| Crystal | Symmetry | Theory | Result | experiment |
|---|---|---|---|---|
| Co21Ge2B6 | Fm-3m, cubic | DFT-r2SCAN | bulk modulus 239 GPa | - |
| La3RhSn3Ge2 (lanthanum rhodium tin germanide) | P-62m, hexagonal | DFT-r2SCAN | states at Fermi level with spin-orbit coupling 0.73 per eV per atom | - |
| Ba2Cu2US5 | C2/m | DFT-r2SCAN | elastic constant (C44) 29.3 GPa; elastic constant (C55) 33.7 GPa; elastic constant (C66) 38.2 GPa; elastic constant (C15) -1.3 GPa; elastic constant (C25) -0.1 GPa; elastic constant (C35) -10.3 GPa | - |
| Ba-La compound BaLa3 | R-3m, rhombohedral | DFT-r2SCAN | plasma frequency 2.28 eV; rms Fermi velocity 2.68 ×10⁵ m/s; resistivity times mean free path 27.4 ×10⁻¹⁶ Ω m²; lowest plasma frequency 2.19 eV; highest plasma frequency 2.45 eV; resistivity times mean free path along best axis 24.0 ×10⁻¹⁶ Ω m² | - |
| NbSe2IBr | P-1, triclinic | r²SCAN+rVV10 | energy above hull 1 meV/atom; cohesive energy 3.81 eV/atom; density 5.42 g/cm³; formation energy with spin-orbit coupling -0.782 eV/atom | - |
| Rb2PbSeS2 | P-1, triclinic | r²SCAN+rVV10 | nearest neighbours (Pb–S) 2.43 Å; nearest neighbours (Pb–Se) 2.55 Å; nearest neighbours (Rb–S) 3.34 Å; nearest neighbours (Rb–Se) 3.36 Å | - |
| Ba4GeBi4 | P4_2/nmc, tetragonal | r²SCAN+rVV10 | nearest neighbours (Ge–Bi) 2.80 Å; nearest neighbours (Ba–Ge) 3.43 Å | - |
| RbVCl6 | C2/m | r²SCAN+rVV10 | hole mass (along b) 1.1 m_e; hole mass (at 4° from the normal to the ab plane) 3.0 m_e; hole mass (at 4° from a) 6.3 m_e | - |
| P11H3 | Cm, monoclinic | DFT-HSE06 | computed band gap 2.08 eV | - |
| Ni-Ag-In compound NiAgIn | Cmcm, orthorhombic | DFT-r2SCAN | mean Bader basin volume (Ni) 13.5 Å³; mean Bader basin volume (Ag) 17.6 Å³; mean Bader basin volume (In) 17.0 Å³ | - |
| RhGe2 (rhodium germanide) | C2/m, monoclinic | DFT-r2SCAN | states at the Fermi level per eV per atom of its element (Rh 4d) 0.32; states at the Fermi level per eV per atom of its element (Ge 4s) 0.035; states at the Fermi level per eV per atom of its element (Ge 4p) 0.20 | - |
| Zr-Ru-Pt-Zn compound ZrRuPtZn | F-43m, cubic | DFT-r2SCAN | electrons per atom (filled shells, Zn 3d) 10; band centre from the Fermi level (filled shells, Zn 3d) -7.35 eV | - |
| Hf4InAlC2 | P-3m1 | DFT-r2SCAN | interband ε2 (0.5 eV) 20; interband ε2 (0.75 eV) 22; interband ε2 (1 eV) 20; interband ε2 (1.25 eV) 17; interband ε2 (1.5 eV) 17; interband ε2 (2 eV) 17 | - |
| LiLa2Pt4Ge3 | P-4m2 | DFT-r2SCAN | computed band gap with spin-orbit coupling 0.00 eV | - |
| Tl2SeCl6 | Fm-3m, cubic | r²SCAN+rVV10 | nearest neighbours (Se–Cl) 2.41 Å; nearest neighbours (Tl–Cl) 3.46 Å | - |
| YPd7As2 (yttrium palladium arsenide) | I4/mmm, tetragonal | DFT-r2SCAN | mean interband ε2 from 800 to 2500 nm 20 | - |
| PuP4O12 | C2/m | r²SCAN+U | magnetisation 0.21 T | - |
| Y2CrN3 (yttrium chromium nitride) | Immm, orthorhombic | DFT-r2SCAN | mean Bader basin volume (Y) 12.7 Å³; mean Bader basin volume (Cr) 11.2 Å³; mean Bader basin volume (N) 13.7 Å³ | - |
| Mo-Ni-Ga compound MoNi9Ga2 | P4/mmm, tetragonal | DFT-r2SCAN | quadrupole coupling size (Ga) 2.48 MHz; highest NQR line (Ga) 1.24 MHz | - |
| Y-Fe-Ga compound YFe3Ga2 | P6/mmm, hexagonal | DFT-r2SCAN | states at the Fermi level 0.53 per eV per atom | - |
| ScZrSb2 (scandium zirconium antimonide) | R-3m, rhombohedral | r²SCAN+rVV10 | electrons per atom (filled shells, Sb 5p) 3.9; band centre from the Fermi level (filled shells, Sb 5p) -3.27 eV | - |
| Ca-Cu-Ga compound CaCu3Ga2 | Cmcm, orthorhombic | DFT-r2SCAN | energy of formation -0.26 eV/atom | - |
| Li2SnTeO6 | Pnn2 | GW (G0W0@r²SCAN) | computed band gap 5.04 eV | band gap = 4.0 eV |
| GeCl4 | P2_1/c, monoclinic | r²SCAN+rVV10 | electrons per atom (filled shells, Ge 4s) 1.1; band centre from the valence band top (filled shells, Ge 4s) -9.78 eV; electrons per atom (filled shells, Ge 4p) 1.9; electrons per atom (filled shells, Cl 3p) 5.3; band centre from the valence band top (filled shells, Cl 3p) -1.29 eV | - |